We ran GGA-PBEsol on BeMg3C4N8 [I222, #23] and found that its average distance from Mg to its 4 nearest neighbors is 2.065 Å.
We ran HSE06 hybrid DFT on the (001) surface of CoPSe [P213] (11.0 Å film) and found that its ionisation energy is 5.6 eV.
We ran HSE06 hybrid DFT on the (11-20) surface plane of Ga2PdPtZr2 [P-6m2, #187] (slab thickness = 11.2 Å) and found that its E_vac − EF is 4.5 eV.
We ran AM05 on the (10-10) surface of TaCrAlC [P63mc] (12.9 Å film) and found that its magnetic moment is 0.2 Bohr magnetons per atom.
When Au4Y4SiGe3 [Cm, #8] is calculated with r²SCAN+SOC (remark: doubtful: it includes the strain energy of another functional's geometry), the ΔE_mix vs. P63mc YAuSi and P63mc YAuGe is 4.365 meV/atom.
We ran r2SCAN meta-GGA on K5SrNa2Ag4As4 [P1] (close pair) (remark: doubtful) and found that its largest single-site spin moment (m_max) is 0.025 μ_B.
We ran HSE06 hybrid DFT on an As_Cr center in L12 Pt3Cr (site fraction 1/8) (remark: doubtful: the run may have ended in a false, metastable or unconverged electronic or spin state) and found that its mean density of states in a window of roughly ±0.4 eV centred on EF is 0.764 states/eV per atom, its spin polarization ratio near the Fermi energy is 32.89 %, its total spin moment ms of the cell is 24.54 μ_B and its largest single-site spin moment (m_max) is 3.497 μ_B.
We ran r2SCAN meta-GGA on EuC2 [I4/mmm] and found that its cell volume per atom is 17 Å³ per atom. In the lab, EuC2 (C2/c) shows a volume of 18.70 Å³/atom (298 K, diffraction).
We ran GGA-PBEsol on a slab model of the (010) surface of Mo2WNb3 (film thickness ca. 8 Å, Miller indices {100} in the underlying tetragonal lattice, Cu substitution at the outermost Mo positions) and found that its average nearest-neighbor distance is 2.636 Å, its geometric thickness (center to center of the outermost atoms) is 6.159 Å and its first-neighbor distance from a substitutional site to the film's host atoms is 2.584 Å.
We ran optB88-vdW on a B_N center (next to 1 Mo and 5 W) in MoW2ZrN2 [P4mm, #99] (25% B doping) and found that its mean density of states in a window of roughly ±0.4 eV centred on EF is 0.662 states/eV per atom.
We ran HSE06 hybrid DFT on the (001) surface plane of Hf2Sb [I4/mmm, #139] (slab thickness = 14.2 Å) (remark: doubtful: it includes the strain energy of another functional's geometry) and found that its γ_surf is 2.5 J/m^2.
When the (110) surface plane of Pb6S5 [C2/m, #12] (slab thickness = 11.8 Å) is calculated with DFT-LDA, the mean density of states in a window of roughly ±0.2 eV centred on EF is 0.274 states/eV per atom.